According to SevenNet-0 (machine-learned potential), Co1 Fe4 Sn2 (space group R-3m, #166) (at 12 gigapascals) has a volume per atom of 13 Å3/atom.
According to r2SCAN meta-GGA, Cs3CrO8 (space group I-42m) has a volume per atom of 18 Å3/atom.
According to HSE06 hybrid DFT, BaSrB2F10 (space group Imm2) has a volume per atom of 13 Å3/atom.
At the MACE-MPA-0 (machine-learned potential) level, Au1 F6 Ir1 (space group R-3, #148) shows a volume per atom of 16 Å3/atom.
According to DFT-LDA, MgInN (space group P4/nmm) has a volume per atom of 15 Å3/atom.
At the DFT (PBEsol) level, Re3Fe7Ni2Pd2 (space group P4mm) shows a volume per atom of 12 Å3/atom.
At the PET-MAD-S 1.6 (machine-learned potential) level, Al2 Ge1 Mg1 N4 (space group I-42m, #121) shows a volume per atom of 11 Å3/atom.
According to MACE-MPA-0 (machine-learned potential), Al7 Co2 Ni3 Pt2 (space group P4/mmm, #123) has a volume per atom of 13 Å3/atom.
At the r2SCAN meta-GGA level, Ni2 W1 (space group Cmcm, #63) (biaxially strained by +2% in the (001) plane) shows a volume per atom of 12 Å3/atom.
At the HSE06 hybrid DFT level, ordered CdAlSi0.5Ge0.5O4F (space group C2, #5) shows a volume per atom of 11 Å3/atom.
According to r2SCAN meta-GGA, Ti5Rh (space group C2/m) has a volume per atom of 16 Å3/atom.
According to rev-vdW-DF2, NbSn3S2Se6 (space group P2/m) has a volume per atom of 25 Å3/atom.
According to r2SCAN meta-GGA, Co1 Ge2 Ir1 Si2 (space group R-3m, #166) has a volume per atom of 15 Å3/atom.
According to r2SCAN meta-GGA, Al4 Au1 Ni1 Sr2 (space group Amm2, #38) (biaxially strained by -2% in the (001) plane) has a volume per atom of 21 Å3/atom.
At the DFT (PBEsol) level, Hf2 Mn1 S4 (space group C2/m, #12) shows a volume per atom of 18 Å3/atom.
According to rev-vdW-DF2, O3 Se1 (space group Ama2, #40) has a volume per atom of 15 Å3/atom. Measurements on O3 Se1 (P-421c) find a volume of 15.32 Å³/atom (diffraction).
At the r2SCAN meta-GGA level, Zr2HgAl (space group I4/mmm) shows a volume per atom of 20 Å3/atom.
According to PET-OMat-S+D3(BJ) (machine-learned potential), Al1 Rb1 S2 (space group Immm, #71) has a volume per atom of 28 Å3/atom.
At the rVV10 level, C2N2Te3 (space group Pnma) shows a volume per atom of 25 Å3/atom.
At the DFT (PBEsol) level, RhNiCuIn2 (space group P3m1) (at 3 GPa) shows a volume per atom of 16 Å3/atom.
At the PET-OMAD-S (machine-learned potential) level, Co3 Ge2 Ni3 Si4 (space group Pm, #6) (at 4 gigapascals) shows a volume per atom of 11 Å3/atom.
At the r2SCAN meta-GGA level, Th2CrSnN2As2 (space group P-4m2) shows a volume per atom of 20 Å3/atom.
At the r2SCAN meta-GGA level, K1 Rb1 Se5 (space group Cm, #8) shows a volume per atom of 30 Å3/atom.
At the PET-MAD-S 1.6 (machine-learned potential) level, orthorhombic IrSi (uniaxial strain ∥ [010]: +3%) shows a volume per atom of 15 Å3/atom. As measured, unstrained IrSi (Pnma) has a volume of 13.99 Å³/atom (diffraction).